Calculated properties

Nd3Si6N11 (P4bm) was studied in HSEsol (remark: 4f levels left out), where its theoretical lowest direct bandgap equals 4.15 eV.
Within r2SCAN, RhSnBr5 (P21) is found to have a heat of formation of -0.70 eV/atom.
rhombohedral Al3MoO6 (R3, no. 146) (start: HSE06) was studied in DFT (HSE06), where its HSE06 starting-point band gap for G0W0 equals 3.87 eV.
cubic Rb3VSe4 (I-43m, no. 217) was studied in r2SCAN, where its theoretical energy band gap equals 1.48 eV.
Within r2SCAN+rVV10, a (-111) slab of triclinic Cs6Pb5InBr18 (P1, no. 1) (remark: perhaps lowered by a distortion) is found to have an E_surf of 0.26 J/m2.
Within HSE06, hexagonal LiSrAs (P-6m2, no. 187) is found to have a theoretical energy band gap of 1.21 eV.
A (0001) slab of rhombohedral PtTl6Se2 (R-3, no. 148) was studied in r2SCAN+rVV10, where its E_surf equals 0.27 J/m2.
Within r2SCAN, orthorhombic Mn8Ru6Si4Bi5 (Cmmm, no. 65) is found to have a heat of formation of -0.08 eV/atom.
trigonal GeSi5C6 (P3m1, no. 156) was studied in r2SCAN+rVV10, where its heat of formation equals -0.20 eV/atom.
Within r2SCAN+rVV10, the neutral V_{Te} defect in tetragonal Mg2CdZnTe4 (P-42m, no. 111) is found to have a vacancy-induced change in total magnetic moment of 0.00 μ_B.
Within r2SCAN+rVV10, a (211) slab of cubic PtTlPb (F-43m, no. 216) is found to have an E_surf of 0.84 J/m2.
Within PBEsol, Zr2Al5Ge (Cmmm) is found to have a heat of formation of -0.51 eV/atom.
Within r2SCAN+U, monoclinic Mg35Mn4GeO40 (Cm, no. 8) is found to have a shear modulus of 119 GPa and a tensile modulus of 286 GPa.
rhombohedral BaSrTi2O6 (R3m, no. 160) was studied in the study of doping limits (r2SCAN, against HSE06's band edges), where its E_pin(p-type) − E_VBM equals 1.05 eV and its EC − EF at the n-type doping limit equals -0.86 eV.
A (010) slab of orthorhombic Mn3FeGe2 (Ibam, no. 72) was studied in r2SCAN, where its vacuum work function equals 4.14 eV.
monoclinic Nb22S36F7 (Cm, no. 8) was studied in r2SCAN+rVV10, where its volume per atom equals 22.8 Å³ per atom.
The (011) surface of Mn4ScN5 (Immm) was studied in r2SCAN, where its E_surf equals 1.33 J/m2.
hexagonal NaNbTe2 (P63/mmc, no. 194) (temperature: 300, doping: 20) was studied in scattering in proportion to the density of states in r2SCAN with spin-orbit coupling, where its thermopower at room temperature for electron doping of 10²⁰ cm⁻³ in the DOS scattering model equals -142 μV K⁻¹ and its Seebeck coefficient α at room temperature for 10²⁰ cm⁻³ hole doping with relaxation time τ ∝ 1/DOS equals 133 μV K⁻¹.
tetragonal Li2MnHfO4 (P4122, no. 91) was studied in r2SCAN+U, where its crystallographic density Dx equals 6.25 g/cm3 and its decomposition energy (negative if stable) equals 13 meV/atom.
NiMo6Te8 (P-1) was studied in r2SCAN, where its crystallographic density Dx equals 7.58 g/cm3, its decomposition energy (negative if stable) equals 95 meV/atom, its E_coh per atom equals 3.96 eV/atom and its electronic DOS g(EF) equals 0.39 per eV per atom.
tetragonal CoS2 (P42/nmc, no. 137) was studied in r2SCAN+rVV10, where its volume per atom equals 19.2 Å³ per atom. When CoS2 (Pa-3) is measured, the volume is 14.16 Å³/atom (295 K, diffraction).
trigonal Bi14SnTcAs8S12 (P3m1, no. 156) was studied in HSE06, where its theoretical energy band gap equals 0.77 eV.
Within r2SCAN, orthorhombic Mn2Fe2Rh5Hg3 (Cmme, no. 67) is found to have a volume per atom of 16.1 Å³ per atom.
A (213) slab of MoSi2-type Au2Al was studied in r2SCAN (remark: perhaps lowered by a distortion), where its E_surf equals 0.99 J/m2.
A (10-1) slab of monoclinic Cs2GeCl4 (C2/m, no. 12) was studied in r2SCAN+rVV10, where its E_surf equals 0.22 J/m2.
Within r2SCAN, harmonic, rhombohedral Ti14W4B4C17 (R-3m, no. 166) is found to have a r2SCAN frequency of the lowest optical mode at Γ (negative values denote imaginary frequencies) of 11 cm-1, a highest zone-centre mode frequency from r²SCAN, neglecting LO–TO splitting of 845 cm-1, a minimum r2SCAN phonon frequency at cell-doubling zone-boundary points (negative if imaginary) of -11 cm-1 and a maximum phonon frequency (r2SCAN) of 860 cm-1.
Within r2SCAN+rVV10, a (11-23) slab of trigonal Mg2SnI6 (P-31m, no. 162) is found to have an E_surf of 0.20 J/m2.
rhombohedral ordered Mg2.4Zn0.6Pt2 (R3m, no. 160) was studied in r2SCAN, where its volume per atom equals 16.9 Å³ per atom.
Within r2SCAN, the H_{i} defect in hexagonal Ca3Pd15Bi2 (P-6m2, no. 187) is found to have a binding energy for single-H insertion of 0.83 eV, a ΔV_rel(H_i) of 3.3 Å³ and a H-induced change in net cell magnetic moment (one atom added) of 0.00 μ_B.
Within r2SCAN, orthorhombic NdGaO3 (without spin polarization) is found to have a crystallographic density Dx of 7.50 g/cm3. As measured, NdGaO3 (orthorhombic, Pnma) has a density of 7.57 g/cm³ (single crystal).
Within r2SCAN+rVV10, CdBeSiTe4 (I-4) is found to have a total magnetic moment per atom of 0.00 μB/atom.
cubic PtZnSi (F-43m, no. 216) was studied in r2SCAN, where its K0 equals 153 GPa.